L21 Ni2VGa; B3LYP; a-axis length 5.815 Å [lab value: a = 5.806 Å (diffraction)]
hexagonal W5B21 [#176]; RPBE; formation energy -0.23 eV/atom
CsGdHgSe3 [Cmcm]; rVV10; mean atomic volume 32.2 Å³ per atom [lab value: volume 31.44 Å³/atom (153 K, diffraction)]
chalcopyrite silver aluminum selenide; r2SCAN-L; a-axis length 6.048 Å; c-axis lattice parameter 10.849 Å [lab value: a = 5.968, c = 10.77 Å (chalcopyrite, 298 K)]
Tm2S3 [Ia-3], on the r2SCAN structure; an optimally tuned hybrid (remark: 4f levels left out); calculated band gap Eg 3.80 eV [lab value: Tm2S3 (cubic): band gap 2.43 eV]
alpha-lanthanum dicarbide; PBEsol; mean atomic volume 16.5 Å³ per atom [lab value: volume 16.95 Å³/atom (diffraction)]
orthorhombic Ni4B3; rev-vdW-DF2; formation energy -0.28 eV/atom [lab value: formation enthalpy -179.1 kJ/mol (orthorhombic, 298 K)]
hcp zinc [#194]; optB88-vdW; mean atomic volume 15.6 Å³ per atom [lab value: volume 15.21 Å³/atom (diffraction)]